crystal  space group  case  functional  remark  result  observed
Li4Fe3CoO8  R-3m  +1% uniaxial strain along [0001], other dimensions held  DFT (PBEsol)  doubtful  electronic density of states near the Fermi level (within about 0.4 eV) 0.479 states/eV per atom  -
N<sub>2</sub>SiZn  P3m1  -  PBE+D3  -  effective mass of electrons 0.22 m_e  -
Tl8C4Te2SeS  R3m  +2% biaxial strain in the (11-20) plane  DFT (PBEsol)  -  length of lattice vector a 4.067 Å; c lattice constant 87.30 Å; volumetric mass density 8.307 g/cm^3; average nearest-neighbor distance ⟨d<sub>NN</sub>⟩ 2.412 Å; shortest S–neighbor distance in the first coordination shell 2.650 Å; first-shell S bond distance (max.) 2.886 Å  -
BaSr2Ti3O9  P-3m1  +2% biaxial strain in the (0001) plane, other dimensions held  rigid-ion Morse (force field)  -  E(ε) − E(0) 12.16 meV/atom; average in-plane normal stress (+ tensile, − compressive) 7.529 GPa  -
GeN<sub>8</sub>Si<sub>2</sub>SnZn<sub>4</sub>  P1  under uniaxial strain of -3% in the [100] direction  DFT (PBE)  -  V/N 11.5 Å^3/atom  -
GePd<sub>2</sub>  Pnma  -  DFT (PBE)  -  V/N 15.6 Å^3/atom  -
Al<sub>4</sub>Cu<sub>3</sub>Ni<sub>5</sub>  P3m1  at p = 5 GPa  DFT (PBEsol)  -  V/N 11.2 Å^3/atom  -
hexagonal AlO<sub>3</sub>Y  P6<sub>3</sub>/mmc  -  PBE0@PBE  -  theoretical min. direct gap 6.478 eV  -
InBN2  P3m1  -  HSE03  -  theoretical band gap 1.67 eV  -
t-Te  -  -  r2SCAN+D3(BJ)  -  V/N 34.0 Å^3/atom  volume = 33.99 Å³/atom (diffraction)
AsCuO<sub>2</sub>  Immm  at p = 4 GPa  PET-OMAD-S (machine-learned potential)  -  relative enthalpy ΔH vs. the P3m1 polymorph -131.4 meV/atom  -
CdO<sub>10</sub>Sn<sub>4</sub>Zn  Amm2  (010) plane strained biaxially by -2%  HSE06@PBE  -  theoretical min. direct gap 2.606 eV  -